Formula & Space group & Method & Least direct gap by evGW0 [eV] & expt. \\
\hline
Be$_2$GeSiN$_4$ & #7 & evGW0 from r2SCAN & 6.91 & - \\
alpha-LiGaO2 & R-3m & evGW0 from r2SCAN & 7.38 & LiGaO2 (Pna21): band gap = 5.6 eV (powder, optical band gap) \\
La$_3$CdP$_3$Te & #160 & evGW0 from r2SCAN & 1.17 & - \\
GaAl$_3$N$_4$ & #31 & evGW0 from r2SCAN & 5.79 & Al0.75Ga0.25N (alloy, wurtzite, P63mc): band gap = 5.25 eV (film, 300 K, deep-UV photoluminescence) \\
AgZn$_2$GaS$_4$ & #121 & evGW0 from r2SCAN & 3.05 & - \\
In$_3$(PO$_4$)$_2$ & #220 & evGW0 from r2SCAN & 5.62 & - \\
GaAl$_3$Te$_6$ & #2 & evGW0 from r2SCAN & 3.04 & - \\
AlTeF$_7$ & #12 & evGW0 from r2SCAN & 10.30 & - \\
LaAgOSe & #129 & evGW0 from r2SCAN & 2.50 & - \\
perovskite lanthanum tungsten nitride & - & evGW0 from r2SCAN & 2.28 & smallest direct gap = 2.2 eV (powder) \\
Sc$_3$AlO$_6$ & #148 & evGW0 from r2SCAN & 7.78 & - \\
Mg3ZnO4 & Pm-3m & evGW0 from r2SCAN & 6.71 & - \\
chalcopyrite beryllium silicon nitride & - & evGW0 from r2SCAN & 5.89 & - \\
Ba$_2$AsF & #14 & evGW0 from r2SCAN & 2.63 & - \\
Mg$_2$ZnO$_3$ & #12 & evGW0 from r2SCAN & 6.75 & - \\
Tl$_4$WO$_5$ & #79 & evGW0 from r2SCAN & 3.38 & - \\
Sr$_3$PdO$_4$ & #10 & evGW0 from r2SCAN & 2.50 & - \\
PdSiB2O6 & I-42d & evGW0 from r2SCAN & 5.27 & - \\
La2GaN3 & C2/c & evGW0 from r2SCAN & 3.01 & - \\
Li$_4$Mg$_2$GeSi$_3$Te$_4$S$_8$ & #1 & evGW0 from r2SCAN & 3.50 & - \\
MgSnP$_2$ & #33 & evGW0 from r2SCAN & 2.51 & - \\
half-Heusler ScNiSb & F-43m & evGW0 from r2SCAN & 1.68 & - \\
LiAl$_7$As$_6$S$_2$ & #26 & evGW0 from r2SCAN & 3.15 & - \\
MgZn2BeO4 & I-42m & evGW0 from r2SCAN & 5.18 & - \\
In$_2$BP$_3$O$_{12}$ & #176 & evGW0 from r2SCAN & 7.85 & - \\
monoclinic lanthanum tantalate & - & evGW0 from r2SCAN & 5.98 & - \\
Hg$_3$(BO$_3$)$_2$ (mercury(II) orthoborate) & #167 & evGW0 from r2SCAN & 5.17 & - \\
LaVO$_4$ (lanthanum vanadate) & #14 & evGW0 from r2SCAN & 6.36 & - \\
LiMg$_2$Al$_2$PTe$_4$ & #20 & evGW0 from r2SCAN & 2.28 & - \\
MgCdTe2 & I-42d & evGW0 from r2SCAN & 3.07 & - \\
N$_2$S$_4$O$_2$ & #2 & evGW0 from r2SCAN & 4.83 & - \\
Ba2InNbO6 & Fm-3m & evGW0 from r2SCAN & 5.82 & - \\